{"formula": "Al2CO", "sg": "I-42d", "xc": "DFT-PBEsol", "elastic modulus C13 [GPa]": 120.9, "elastic modulus C33 [GPa]": 263.1, "elastic modulus C44 [GPa]": 120.3, "ν_VRH": 0.290}
{"formula": "CrB-type NbB", "case": "shear strain of +1.5% between the [001] and [010] directions", "xc": "DFT-HSE06", "remark": "without LO-TO splitting", "top zone-centre optical mode [cm-1]": 616}
{"formula": "AgAlS₂", "sg": "P4̄m2, no. 115", "xc": "CAM-B3LYP", "cell volume per atom [A^3/atom]": 21, "measured": "AgAlS2 (P3m1): volume = 18.14 Å³/atom (diffraction)"}
{"formula": "K2Li2ZrSe4", "sg": "C2/m", "xc": "DFT-HSE06", "remark": "without LO-TO splitting", "top zone-centre optical mode [cm-1]": 421}
{"formula": "Mg₃ZrCu₄", "sg": "Im3̄m, no. 229", "xc": "PET-OMat-S (machine-learned potential)", "speed of sound (longitudinal, polycrystalline) [km s⁻¹]": 4.569, "S-wave velocity of the polycrystalline material [km s⁻¹]": 2.190, "Debye temperature derived from elastic moduli [K]": 288.9}
{"formula": "Te₂AsPI₂", "sg": "Pm, no. 6", "xc": "r²SCAN+D3(BJ)", "density ρ [g/cm³]": 5.513, "average nearest-neighbor distance ⟨dNN⟩ [Å]": 2.774, "mean As–neighbor distance (6 nearest neighbors) [Å]": 2.902, "mean P–neighbor distance (6 nearest neighbors) [Å]": 2.860}
{"formula": "Mg3Sc4Al", "sg": "P4/mmm", "xc": "mBEEF", "density of electronic states g(E) within roughly 0.2 eV on either side of the Fermi level [states/eV per atom]": 0.825}
{"formula": "TiSi₄TaC₆", "sg": "P3m1, no. 156", "case": "-1.2% (101̄0) biaxial strain", "xc": "DFT-r2SCAN", "remark": "doubtful", "ρ(300 K) [uOhm cm]": 187}
{"formula": "ZnSc₂ZrN₄", "sg": "I4̄, no. 82", "xc": "DFT-PBEsol", "heat of formation [eV per atom]": -1.3}
{"formula": "In4PAsSb2", "sg": "R3m", "case": "at 1.5 GPa", "xc": "DFT-PBEsol", "remark": "without LO-TO splitting", "top zone-centre optical mode [cm-1]": 300}
{"formula": "BAlIn₂N₃P", "sg": "Amm2, no. 38", "xc": "MGGAC", "remark": "doubtful", "hole effective mass (harmonic mean over directions) [mₑ]": 0.557}
{"formula": "SrCdCu₄O₆", "sg": "Pmm2, no. 25", "case": "+2.4% (001) biaxial strain", "xc": "DFT-PBEsol", "remark": "without LO-TO splitting", "top zone-centre optical mode [cm-1]": 607}
{"formula": "PdAl2", "sg": "Fm-3m", "xc": "DFT-r2SCAN", "density of electronic states g(E) within roughly 0.2 eV on either side of the Fermi level [states/eV per atom]": 0.371, "average vF [10⁵ m/s]": 10.96, "G_VRH [GPa]": 38.41, "Young's modulus (Voigt–Reuss–Hill average) [GPa]": 104.3, "elastic modulus C11 [GPa]": 164.9, "elastic modulus C12 [GPa]": 100.0}
{"formula": "3R-MoTe2", "sg": "R3m", "case": "at 3 GPa", "xc": "DFT-HSE06", "theoretical smallest valence-to-conduction band gap at the same k-point [eV]": 1.577, "measured": "MoTe2 (P63/mmc) at ambient pressure: smallest direct gap = 1.03 eV (room-temperature photoluminescence)"}
{"formula": "BiBr₃", "sg": "C2/m, no. 12", "case": "+1% (001) biaxial strain", "xc": "DFT (LDA)", "remark": "without LO-TO splitting", "top zone-centre optical mode [cm-1]": 179}
{"formula": "Pb4CdSTe4", "sg": "R3m", "case": "+1.2% shear strain between [11-20] and [1-100]", "xc": "PET-OMat-S (machine-learned potential)", "minimum optical phonon frequency ω_min at the Γ point (imaginary modes negative) [cm-1]": 18.36}
{"formula": "27R-SiC", "sg": "R3m, no. 160", "case": "+0.8% (0001) biaxial strain", "xc": "DFT-HSE06", "theoretical Eg [eV]": 2.9, "measured": "unstrained SiC (phase not stated): band gap = 3.26 eV"}
{"formula": "YbPt₂Si₂", "sg": "I4/mmm, no. 139", "xc": "DFT-HSE06", "density of electronic states g(E) within roughly 0.2 eV on either side of the Fermi level [states/eV per atom]": 0.466}
{"formula": "VMoSi₂", "sg": "Pmm2, no. 25", "xc": "DFT-HSE06", "theoretical Eg [eV]": 0.0}
{"formula": "KRbIn₂As₂O", "sg": "Cm, no. 8", "xc": "DFT-PBEsol", "remark": "doubtful", "static εr": 15}
{"formula": "W₃Zn₂CdMg₆", "sg": "Fmmm, no. 69", "xc": "DFT-r2SCAN", "heat of formation [eV per atom]": 0.6}
{"formula": "MgZnCdO3", "sg": "P1", "xc": "DFT-PBEsol", "electron effective mass [mₑ]": 0.18}
{"formula": "HfAs", "sg": "R3m", "xc": "MACE-MPA-0 (machine-learned potential)", "cell volume per atom [A^3/atom]": 20}
{"formula": "Zr₄S₂Se₅Te", "sg": "P3m1, no. 156", "case": "at the lattice parameters of Sn₄S₂Se₅Te", "xc": "rVV10", "density of electronic states g(E) within roughly 0.4 eV on either side of the Fermi level [states/eV per atom]": 0.296}
{"formula": "Ba₂PdPtGe₆", "sg": "Amm2, no. 38", "xc": "DFT-PBEsol", "Debye temperature derived from elastic moduli [K]": 283.8}
{"formula": "SrZn₂Ag₃", "sg": "P6/mmm, no. 191", "xc": "HSEsol", "theoretical Eg [eV]": 0.0}
{"formula": "MgZr3Cu2NiAl2", "sg": "Amm2", "xc": "AM05", "cell volume per atom [A^3/atom]": 17}
{"formula": "ordered AlP₀.₂Sb₀.₈", "sg": "R3m, no. 160", "case": "at a pressure of 4.5 GPa", "xc": "PET-OMAD-S+D3(BJ) (machine-learned potential)", "cell volume per atom [A^3/atom]": 25}
{"formula": "BaTiO₃", "sg": "C222₁, no. 20", "xc": "DFT-PBEsol", "cell volume per atom [A^3/atom]": 13, "measured": "BaTiO3 (R3m): volume = 12.84 Å³/atom (diffraction)"}
{"formula": "LiB", "sg": "P63/mmc", "xc": "PBEsol+SOC", "heat of formation [eV per atom]": -0.1}
{"formula": "Ni₃Au₃Ag₂", "sg": "Fmm2, no. 42", "xc": "EAM (force field)", "bulk modulus K [GPa]": 144}
{"formula": "ordered Pd₅Zn₀.₅Hg₀.₅", "sg": "C2/m, no. 12", "xc": "DFT-HSE06", "theoretical Eg [eV]": 0.0}